First-principles data

Ag2PbO2 [C2/c] by r²SCAN+rVV10 → average volume per atom 17.1 A^3/atom; vs measured: volume = 17.34 Å³/atom (diffraction)
SrY2S4 [Fd-3m], interstitial H by r²SCAN, against HSE06's band edges → donor level of interstitial hydrogen below the conduction-band minimum 1.26 eV, acceptor transition level relative to the valence band maximum 2.27 eV, depth ΔE of the deepest defect level from the closer of E_c and E_v 1.26 eV
Pd3Au on Rh(111) by our DFT code (PBE) → d-band centre position E_d -2.22 eV, lowest second-layer exchange energy 0.59 eV, OH adsorption energy relative to the scaling line 0.10 eV, oxygen reduction overvoltage 0.713 V, HER overpotential 0.17 V
Sr2RuH6 [Fm-3m] by r2SCAN → net magnetization 0.00 μB/atom
H/Si3/H slab under 1.5% compressive strain with a hole density of 8×10¹² cm⁻² by our DFT code (LDA, rigid bands) → ΔE_g (Stark) -13 meV
SiPS [Pnna] by HSE06+D3 → formation enthalpy -0.44 eV/atom
GaAs–AlAs alloy (32% AlAs) doped with Be to 10^17.4 cm⁻³ and grown at 700 °C at anion share 0.5 by HSE (33% exact exchange) defect energies in mass action → log₁₀ of the hole density in cm⁻³ 17.35, solute supersaturation Δμ -0.729 eV
rhombohedral Rh3Y2Li [R-3m], (11-20)-oriented surface by r2SCAN → surface energy σ 1.47 J m-2
tetragonal Rh3Ru3Na2P5 [I-4m2], (001)-oriented surface by r²SCAN+rVV10 → surface energy σ 0.64 J m-2
cubic Hg3Zr [Pm-3m] by PBE → net magnetization 0.00 μB/atom
tetragonal CdPt2La2 [P4/mbm] by PBE → density ρ 10.34 g cm⁻³, E_hull (compound itself excluded from the hull) -7 meV atom⁻¹, E_coh per atom 5.05 eV/atom, density of states at the Fermi energy 0.73 per eV per atom
Si grown at 1200 °C and doped with Ga to 10^19.35 cm⁻³ by VASP (PBEsol with hybrid band edges) → log₁₀ of the hole density in cm⁻³ 19.35, solid solubility as log10(atoms/cm³) 20.04, solute supersaturation Δμ -0.352 eV
33 nm P-doped Si (4×10²⁰ cm⁻³) on Ga-doped Si (5×10¹⁸ cm⁻³) after annealing at 1180 °C for 0.001 s by r²SCAN solubility by mass action in a pair-diffusion simulation → electrically active surface concentration 26.3 10¹⁹ cm⁻³
tetragonal Al2BaGe2 [I4/mmm] by r2SCAN → formation enthalpy -0.48 eV/atom
cubic Co2ZrU [Fm-3m] by r2SCAN → density ρ 10.57 g cm⁻³, E_hull (compound itself excluded from the hull) 227 meV atom⁻¹, E_coh per atom 5.15 eV/atom, density of states at the Fermi energy 1.42 per eV per atom
trigonal Cu2YLiP2 [P-3m1], (01-12)-oriented surface by r2SCAN → surface energy σ 0.83 J m-2